DFT results

TiSn2C3 (P63mc) was studied in DFT (PBEsol), where its V/N equals 14.9 Å³/atom. Within r2SCAN+D3(BJ), HfPt3S8 (P-3m1) (remark: without LO-TO splitting) is found to have an ω_max(Γ) of 345 cm^-1. Within LAK, BaCd4La (F-43m) is found to have a formation enthalpy of -0.31 eV/atom. ordered Mg0.6Zn0.4Se (I-4m2) was studied in DFT (PBEsol), where its V/N equals 24.6 Å³/atom. Within SevenNet-l3i5 (machine-learned potential), Zr2CuSn (P4/mmm) is found to have a G_VRH of 34.50 GPa, a Hill-averaged Young's modulus of 93.32 GPa, a single-crystal elastic constant C11 of 141.8 GPa, a single-crystal elastic constant C12 of 72.55 GPa, a single-crystal elastic constant C13 of 97.38 GPa and a single-crystal elastic constant C33 of 133.4 GPa. ZnPbAs2 (R3m) (on the lattice of ZnSnAs2) was studied in v2-sregTM, where its near-Fermi-level density of states (DOS, window half-width ≈ 0.2 eV) equals 0.106 states/eV per atom. Within DFT (PBEsol), HfTa2CN2 (I4mm) (remark: without LO-TO splitting) is found to have an ω_max(Γ) of 693 cm^-1. Within rVV10, CoBa2I6 (C2/m) is found to have a lowest q = 0 optical phonon frequency ν_opt (minus sign if imaginary) of -36.29 cm^-1. Within DFT (PBEsol), HfZr2TiN2 (Pm) is found to have a formation enthalpy of -1.37 eV/atom. Within WC, BeCdSe2 (P-4m2) (on the lattice of BeZnSe2) is found to have a calculated band-gap energy of 1.84 eV. Within r2SCAN meta-GGA, Cu2CdGeS2Te2 (Fmm2) is found to have a formation enthalpy of -0.33 eV/atom. Within mBEEF, hcp cobalt (-1% uniaxial strain along [1-100]) (remark: doubtful: this method may have relaxed the cell to another structure than the given one) is found to have a near-Fermi-level density of states (DOS, window half-width ≈ 0.2 eV) of 0.922 states/eV per atom, a Fermi velocity averaged over the Fermi surface of 4.697 10⁵ m/s, a spin polarization around the Fermi energy of -69.76 %, a maximum atom-resolved spin moment of 1.975 μB, a strain energy of -72.86 meV per atom and an axial stress under uniaxial loading (tensile positive) of 16.03 GPa. In experiments on unstrained Co (P63/mmc), the ordered moment is 1.71 μB (powder, for Co).